| Compound | Symmetry | Functional | Atomic volume [Å^3/atom] | lab value |
|---|---|---|---|---|
| La2O2Te | P-3m1 | DFT-HSE06 | 22 | La2O2Te (I4/mmm): volume 22.26 Å³/atom (diffraction) |
| Gd3IrTe2 | P21/m | r2SCAN+rVV10 | 28 | - |
| SrNi3Rh3As4 | P-6m2 | DFT (LDA) | 14 | - |
| W3NiGa2C | Fd-3m | DFT-PBEsol | 13 | - |